Measurements on unstrained KO3Br (rhombohedral, R3m) find a refractive index of 1.54 (single crystal, at 589 nm, along c). At the DFT (PBEsol) level, rhombohedral KO3Br (space group R3m, No. 160) (+4.5% shear strain between [0001] and [11-20]) shows a lowest optical phonon at the zone centre (negative if imaginary) of 95.32 cm⁻¹, a mean electronic relative permittivity of 3.060 and a long-wavelength refractive index (mean over directions) of 1.749.
According to DFT (r2SCAN), monoclinic Ta2NbCN2 (space group Cm, No. 8) (Cm order with 44% unlike pairs) (remark: doubtful: it includes the strain energy of another functional's geometry) has an energy relative to the Pm order of -6.722 meV/atom.
According to SevenNet-l3i5 (machine-learned potential), orthorhombic Mg3ZnO4 (space group Pmm2, No. 25) has a volume of 11.5 Å³/atom.
According to MACE-MPA-0 (machine-learned potential), hexagonal NaCa4AsO3 (space group P-6m2, No. 187) has an energy of formation of -1.94 eV/atom.
According to DFT (PBEsol), orthorhombic Au2PdIn (space group Pmmm, No. 47) has an energy of formation of -0.30 eV/atom.
At the DFT (PBEsol) level, hexagonal platinum monogermanide (space group P63mc, No. 186) shows a density of states within about 0.2 eV of the Fermi level of 0.356 states/eV per atom and a mean Fermi velocity of 8.800 10⁵ m/s.
According to PBE0, ScSbO4 (space group I-4) has a calculated smallest direct gap of 6.117 eV.
At the DFT (PBEsol) level, monoclinic Mg2CdZn3O6 (space group Cm, No. 8) shows a calculated band gap of 1.09 eV.
At the DFT (PBE) level, rhombohedral Zn2SSe (space group R3m, No. 160) (remark: doubtful: it includes the strain energy of another functional's geometry) shows an energy relative to the P3m1 structure of -3.68 meV/atom.
According to MACE-MPA-0 (machine-learned potential), tetragonal Mn6InGeC2 (space group P4/mmm, No. 123) has a volume of 12.1 Å³/atom.
At the DFT (PBE) level, Ga3AlO6 (space group Cm) (-0.75% uniaxial strain along [001]) shows an energy relative to the unstrained cell of 0.446 meV/atom and a uniaxial stress, positive in tension of -1.732 GPa.
According to DFT (PBEsol), orthorhombic Nb3AsP2 (space group Fdd2, No. 43) has an energy of formation of -0.97 eV/atom.
According to r2SCAN+D3(BJ), hexagonal GaBNP (space group P-6m2, No. 187) has a lattice constant a of 3.189 Å, a lattice constant c of 7.166 Å, a density of 3.304 g/cm³ and a mean distance to the nearest neighbour of 1.841 Å.
When unstrained HfSe2 (1T, P-3m1) is measured, the smallest direct gap is 2.02 eV (reflectivity). According to r2SCAN0, 1T-hafnium(IV) selenide (-0.75% biaxial strain in the (0001) plane) has a calculated smallest direct gap of 2.993 eV.
According to DFT (PBEsol), cubic AlB3As4 (space group P-43m, No. 215) has a calculated smallest direct gap of 0.778 eV.
At the PET-OMat-S (machine-learned potential) level, monoclinic HfW2N3 (space group P2/m, No. 10) shows a lowest optical phonon at the zone centre (negative if imaginary) of -234.2 cm⁻¹.
In the lab, Cu2O (Pn-3m) shows a volume of 12.97 Å³/atom (diffraction). According to PBEsol+D3(BJ), cubic red copper oxide (space group Fm-3m, No. 225) has a volume of 10.6 Å³/atom.
At the DFT (r2SCAN) level, rhombohedral Cd3SSe2 (space group R3, No. 146) (+1% biaxial strain in the (0001) plane) shows a lattice constant a of 7.491 Å, a lattice constant c of 20.75 Å, a density of 5.208 g/cm³, a mean distance to the nearest neighbour of 2.602 Å, a shortest distance from Se to its first shell of neighbours of 2.648 Å and a longest distance from Se to its first shell of neighbours of 2.682 Å.
Measurements on PdBi (P63/mmc) find a density of 11.88 g/cm³ (sobolevskite, X-ray density) and a = 4.23, c = 5.69 Å (sobolevskite). According to DFT (PBE), PdBi (space group P63/mmc) has a density of 11.25 g/cm³, a mean distance to the nearest neighbour of 2.879 Å, a lattice constant a of 4.321 Å, a lattice constant c of 5.756 Å and a mean distance from the Pd site to its 8 nearest neighbours of 2.880 Å.
At the PET-OMAD-S (machine-learned potential) level, InGa2AsBi2 (space group Cm) shows an energy of formation of -0.02 eV/atom.
According to PET-OMat-S (machine-learned potential), trigonal Ta4WCN4 (space group P3m1, No. 156) has a shear modulus (Hill average) of 195.4 GPa, a Young's modulus (Hill average) of 490.2 GPa, an elastic constant C11 of 600.2 GPa, an elastic constant C12 of 187.3 GPa, an elastic constant C13 of 182.8 GPa and an elastic constant C33 of 693.2 GPa.
As measured, Co (Fm-3m) has a saturation moment per atom of 1.753 μB (fcc, 0 K). According to optB88-vdW, fcc cobalt metal has a net moment of 1.60 μB/atom.
At the DFT (PBE) level, monoclinic ScInN2 (space group C2/m, No. 12) (+1.12% shear strain between [100] and [010]) shows a calculated smallest direct gap of 1.423 eV.
According to DFT (LDA), hexagonal W3VS4Se4 (space group P-6m2, No. 187) has a calculated band gap of 0.00 eV.